Compound; Space group; observed; Theory; Result
MnCo2PdN; P42/mmc, tetragonal; -; r²SCAN; "largest atomic moment 3.18 μB; magnetisation 1.53 T; size of the spin polarisation at Fermi level 49 %; lead of parallel spins over the best other order 55 meV per magnetic atom"
MnO; P63/m, hexagonal; MnO (phase not stated): ordered moment = 4.58 μB (for Mn, type-II antiferromagnetic phase); r²SCAN+U; "largest atomic moment 3.95 μB; magnetisation 0.00 T; lead of parallel spins over the best other order -112 meV per magnetic atom"
NiMn2FeSe4; I-4, tetragonal; -; r²SCAN; "largest atomic moment 4.18 μB; magnetisation 0.26 T; size of the spin polarisation at Fermi level 100 %; lead of parallel spins over the best other order -110 meV per magnetic atom"
Bi2CoO2F4; Cmce, orthorhombic; Bi2CoO2F4 (n = 1 Aurivillius, orthorhombic P21ab, Pca21): ordered moment = 2.5 μB (for Co, 5 K, neutron powder diffraction); r²SCAN+rVV10; "largest atomic moment 2.58 μB; magnetisation 0.00 T; lead of parallel spins over the best other order -134 meV per magnetic atom"